VPS4, sheet by SevenNet-0 (machine-learned potential) => E_form -0.50 eV per atom
cubic RbGeI3 by PBEsol => E_form -0.98 eV per atom
AgAl (No. 166), started as CuPt type by r2SCAN => E_form -0.02 eV per atom
NbP (No. 216) by PBEsol => E_form -0.02 eV per atom
Mg4TeSeS2 (Cm) by PBEsol => E_form -1.19 eV per atom
HfSi4C5 (No. 156) by LDA (remark: doubtful: it includes the strain energy of another functional's geometry) => E_form -0.14 eV per atom
OsC2 (Pmmn) by PET-OMat-S (machine-learned potential) => E_form 0.86 eV per atom
EuPt8NiAl2 (No. 141) by PBE+U => E_form -0.60 eV per atom
AgInSe2 (No. 166) by PET-MAD-S 1.6 (machine-learned potential) => E_form -0.47 eV per atom; vs experimental value: AgInSe2 (I-42d): formation enthalpy -241.8 kJ/mol
beta-quartz SiO2 by r2SCAN (remark: doubtful: it includes the strain energy of another functional's geometry) => E_form -3.04 eV per atom; vs experimental value: SiO2 (phase not stated): formation enthalpy -911 kJ/mol, or -3.15 eV/atom
ordered Sc0.5Al0.5N (No. 123) by PET-OMAD-S (machine-learned potential) => E_form -1.57 eV per atom
ordered Ge0.25Sn0.75O (No. 99) by LDA (remark: doubtful: it includes the strain energy of another functional's geometry) => E_form -1.30 eV per atom
Ge7C (P3m1) by PET-OMAD-S (machine-learned potential) => E_form 0.32 eV per atom
HfNiGeSi (No. 6) by PBE => E_form -0.35 eV per atom
Ba2HgH6 (No. 139) by r2SCAN => E_form -0.35 eV per atom
ordered MgGe0.5Si0.5O3 (No. 146) by SevenNet-0+D3(BJ) (machine-learned potential) => E_form -2.55 eV per atom
CaOsS3 (No. 140) by PBE => E_form -0.66 eV per atom
Rb4ZrSe4 (No. 215) by MACE-MPA-0 (machine-learned potential) => E_form -1.24 eV per atom
WTiSi2 (P-6m2) by SCAN => E_form -0.23 eV per atom
ordered Cd0.5Zn0.5O (No. 156) by vdW-DF-C09 => E_form -1.32 eV per atom
HfTiNb2N4 (Pmm2) by MACE-MPA-0 (machine-learned potential) => E_form -1.41 eV per atom
ordered Mg0.25Cd0.5Zn0.25S (No. 156) by PBE (remark: doubtful: it includes the strain energy of another functional's geometry) => E_form -0.86 eV per atom
W6C5 (No. 12) by PET-OMAD-S (machine-learned potential) => E_form 0.05 eV per atom
YTaO4 (No. 115) by PBEsol (remark: doubtful) => E_form -3.14 eV per atom; vs experimental value: YTaO4 (M' monoclinic, P2/c): formation enthalpy -2067 kJ/mol (powder, 298 K, oxide melt solution calorimetry with literature oxide enthalpies)